Calculated properties

Compound  Symmetry  Case  Functional  Remark  Result  experiment
SbAsSSe2  C2/m, monoclinic  -  PET-OMat-S+D3(BJ) (machine-learned potential)  -  isotropic shear modulus μ (Hill approximation) 20.24 GPa; Hill Young's modulus E_H 51.32 GPa; maximum zone-centre phonon frequency ω_max of the modelled cell 255.1 cm-1; Poisson's ratio from the Hill-averaged bulk and shear moduli 0.268  -
Ru2PtCuAl4  C222, orthorhombic  -  MACE-MPA-0 (machine-learned potential)  -  isotropic shear modulus μ (Hill approximation) 65.93 GPa; Hill Young's modulus E_H 174.9 GPa; Poisson's ratio from the Hill-averaged bulk and shear moduli 0.326; v_L (polycrystal) 5.508 km/s; transverse sound velocity v_t of the polycrystalline aggregate 2.797 km/s; elastic Debye temperature θ_D 387.2 K  -
Hg2ZnSe2Te  I-4m2, tetragonal  -  PET-OMat-S (machine-learned potential)  -  isotropic shear modulus μ (Hill approximation) 16.03 GPa; Hill Young's modulus E_H 42.69 GPa; stiffness matrix element C11 69.38 GPa; stiffness matrix element C12 22.01 GPa; stiffness matrix element C13 35.72 GPa; stiffness matrix element C33 55.07 GPa  -
Cs2Sr2PAs  P4mm  -  PET-OMAD-S (machine-learned potential)  -  isotropic shear modulus μ (Hill approximation) 8.33 GPa; Hill Young's modulus E_H 21.83 GPa; stiffness matrix element C11 36.76 GPa; stiffness matrix element C12 6.42 GPa; stiffness matrix element C13 13.24 GPa; stiffness matrix element C33 34.00 GPa  -
CdZn5S4Se2  P3m1, trigonal  -  PET-MAD-S 1.6 (machine-learned potential)  -  isotropic shear modulus μ (Hill approximation) 28.15 GPa; Hill Young's modulus E_H 74.03 GPa; stiffness matrix element C11 105.6 GPa; stiffness matrix element C12 49.68 GPa; stiffness matrix element C13 40.70 GPa; stiffness matrix element C33 127.7 GPa  -
Na4BaSr3As4  P-43m  -  HSE  -  isotropic shear modulus μ (Hill approximation) 15.92 GPa; Hill Young's modulus E_H 40.64 GPa; maximum zone-centre phonon frequency ω_max of the modelled cell 185.8 cm-1; enthalpy of mixing ΔH_mix from the F-43m end members NaSrAs and NaBaAs 4.604 meV per atom; Poisson's ratio from the Hill-averaged bulk and shear moduli 0.277; v_L (polycrystal) 3.885 km/s  -
HfTa2N  P4/nmm, tetragonal  -  MACE-MPA-0 (machine-learned potential)  -  isotropic shear modulus μ (Hill approximation) 76.44 GPa; Hill Young's modulus E_H 205.9 GPa; stiffness matrix element C11 302.3 GPa; stiffness matrix element C12 179.7 GPa; stiffness matrix element C13 178.4 GPa; stiffness matrix element C33 343.3 GPa  -
ZnRuGa  Cmcm, orthorhombic  -  MACE-MPA-0 (machine-learned potential)  -  isotropic shear modulus μ (Hill approximation) 51.73 GPa; Hill Young's modulus E_H 134.2 GPa; Poisson's ratio from the Hill-averaged bulk and shear moduli 0.297; v_L (polycrystal) 4.419 km/s; transverse sound velocity v_t of the polycrystalline aggregate 2.374 km/s; elastic Debye temperature θ_D 325.6 K  -
Ta5Zr  Cmmm, orthorhombic  -  PET-OMat-S (machine-learned potential)  -  isotropic shear modulus μ (Hill approximation) 30.63 GPa; Hill Young's modulus E_H 86.24 GPa; Poisson's ratio from the Hill-averaged bulk and shear moduli 0.408; v_L (polycrystal) 3.683 km/s; transverse sound velocity v_t of the polycrystalline aggregate 1.452 km/s; elastic Debye temperature θ_D 183.7 K  -
In4NSb2As  Pm  -  SevenNet-l3i5 (machine-learned potential)  -  isotropic shear modulus μ (Hill approximation) 16.46 GPa; Hill Young's modulus E_H 43.68 GPa; maximum zone-centre phonon frequency ω_max of the modelled cell 340.5 cm-1; enthalpy of mixing ΔH_mix from the Pmm2 end members In4NSb3 and In4NAs3 0.418 meV per atom; Poisson's ratio from the Hill-averaged bulk and shear moduli 0.327; v_L (polycrystal) 3.340 km/s  -
Al4PAsSb2  Amm2, orthorhombic  -  PET-OMAD-S (machine-learned potential)  -  isotropic shear modulus μ (Hill approximation) 32.48 GPa; Hill Young's modulus E_H 82.80 GPa; Poisson's ratio from the Hill-averaged bulk and shear moduli 0.274; calculated Vickers hardness (empirical relation) 4.905 GPa; v_L (polycrystal) 5.261 km/s; transverse sound velocity v_t of the polycrystalline aggregate 2.933 km/s  -
Ba3Sr3Te2Se4  C2, monoclinic  -  MACE-MPA-0+D3(BJ) (machine-learned potential)  -  isotropic shear modulus μ (Hill approximation) 23.98 GPa; Hill Young's modulus E_H 59.58 GPa; Poisson's ratio from the Hill-averaged bulk and shear moduli 0.242; v_L (polycrystal) 3.800 km/s; transverse sound velocity v_t of the polycrystalline aggregate 2.217 km/s; elastic Debye temperature θ_D 223.1 K  -
HfSn2GeO8  Cmm2, orthorhombic  -  MACE-MPA-0 (machine-learned potential)  -  isotropic shear modulus μ (Hill approximation) 96.85 GPa; Hill Young's modulus E_H 247.7 GPa; Poisson's ratio from the Hill-averaged bulk and shear moduli 0.279; v_L (polycrystal) 6.615 km/s; transverse sound velocity v_t of the polycrystalline aggregate 3.663 km/s; elastic Debye temperature θ_D 533.4 K  -
Mo3Te5Se  R3, rhombohedral  -  rVV10  -  isotropic shear modulus μ (Hill approximation) 21.78 GPa; Hill Young's modulus E_H 55.32 GPa; stiffness matrix element C11 117.5 GPa; stiffness matrix element C12 28.98 GPa; stiffness matrix element C13 22.54 GPa  -
VNb2TaC4  Pmm2, orthorhombic  -  PET-OMat-S (machine-learned potential)  -  isotropic shear modulus μ (Hill approximation) 171.2 GPa; Hill Young's modulus E_H 428.2 GPa; Poisson's ratio from the Hill-averaged bulk and shear moduli 0.250; v_L (polycrystal) 7.601 km/s; transverse sound velocity v_t of the polycrystalline aggregate 4.387 km/s; elastic Debye temperature θ_D 654.7 K  -
Ag2CuSbS4  I-42m, tetragonal  -  PET-OMat-S (machine-learned potential)  -  isotropic shear modulus μ (Hill approximation) 17.41 GPa; Hill Young's modulus E_H 47.33 GPa; stiffness matrix element C11 66.82 GPa; stiffness matrix element C12 46.35 GPa; stiffness matrix element C13 50.85 GPa; stiffness matrix element C33 77.61 GPa  -
CaWSeO3  P1  -  PET-OMAD-S (machine-learned potential)  -  isotropic shear modulus μ (Hill approximation) 22.07 GPa; Hill Young's modulus E_H 58.97 GPa; maximum zone-centre phonon frequency ω_max of the modelled cell 887.0 cm-1; Poisson's ratio from the Hill-averaged bulk and shear moduli 0.336; v_L (polycrystal) 3.941 km/s; transverse sound velocity v_t of the polycrystalline aggregate 1.958 km/s  -
RhCo5  P4/mmm, tetragonal  -  SevenNet-l3i5 (machine-learned potential)  -  isotropic shear modulus μ (Hill approximation) 74.12 GPa; Hill Young's modulus E_H 200.4 GPa; stiffness matrix element C11 325.5 GPa; stiffness matrix element C12 127.2 GPa; stiffness matrix element C13 218.2 GPa; stiffness matrix element C33 259.5 GPa  -
HgCd3SSe3  Cm, monoclinic  -  SevenNet-0 (machine-learned potential)  -  isotropic shear modulus μ (Hill approximation) 12.99 GPa; Hill Young's modulus E_H 35.56 GPa; maximum zone-centre phonon frequency ω_max of the modelled cell 241.0 cm-1; Poisson's ratio from the Hill-averaged bulk and shear moduli 0.369; v_L (polycrystal) 3.305 km/s; transverse sound velocity v_t of the polycrystalline aggregate 1.506 km/s  -
Al3PAs2  Imm2, orthorhombic  -  GFN1-xTB (tight binding)  -  isotropic shear modulus μ (Hill approximation) 31.75 GPa; Hill Young's modulus E_H 82.49 GPa; Poisson's ratio from the Hill-averaged bulk and shear moduli 0.299; calculated Vickers hardness (empirical relation) 4.795 GPa; v_L (polycrystal) 5.733 km/s; transverse sound velocity v_t of the polycrystalline aggregate 3.070 km/s  -
CdAl3N  Pm-3m, cubic  -  MACE-MPA-0 (machine-learned potential)  doubtful: the cell is unstable against strain in DFT  isotropic shear modulus μ (Hill approximation) 62.32 GPa; Hill Young's modulus E_H 167.0 GPa; stiffness matrix element C11 267.6 GPa; stiffness matrix element C12 126.4 GPa; stiffness matrix element C44 57.33 GPa; Poisson's ratio from the Hill-averaged bulk and shear moduli 0.340  -
wurtzite ZnSe  P63mc  at 1 GPa  PET-OMAD-S (machine-learned potential)  -  isotropic shear modulus μ (Hill approximation) 28.60 GPa; Hill Young's modulus E_H 75.32 GPa; stiffness matrix element C11 109.4 GPa; stiffness matrix element C12 53.74 GPa; stiffness matrix element C13 40.81 GPa; stiffness matrix element C33 127.0 GPa  ZnSe (F-43m) at ambient pressure: shear modulus = 29.1 GPa; ZnSe (zincblende, F-43m) at ambient pressure: Young's modulus = 67 GPa
Pt3Ni2Ag  P4/mmm, tetragonal  -  EAM (force field)  -  isotropic shear modulus μ (Hill approximation) 51.00 GPa; Hill Young's modulus E_H 140.3 GPa; stiffness matrix element C11 294.4 GPa; stiffness matrix element C12 135.4 GPa; stiffness matrix element C13 165.4 GPa; stiffness matrix element C33 195.5 GPa  -
V4ZnCuC2  P-6m2, hexagonal  -  GGA-PBEsol  -  isotropic shear modulus μ (Hill approximation) 86.93 GPa; Hill Young's modulus E_H 225.1 GPa; stiffness matrix element C11 327.7 GPa; stiffness matrix element C12 124.5 GPa; stiffness matrix element C13 114.8 GPa; stiffness matrix element C33 287.0 GPa  -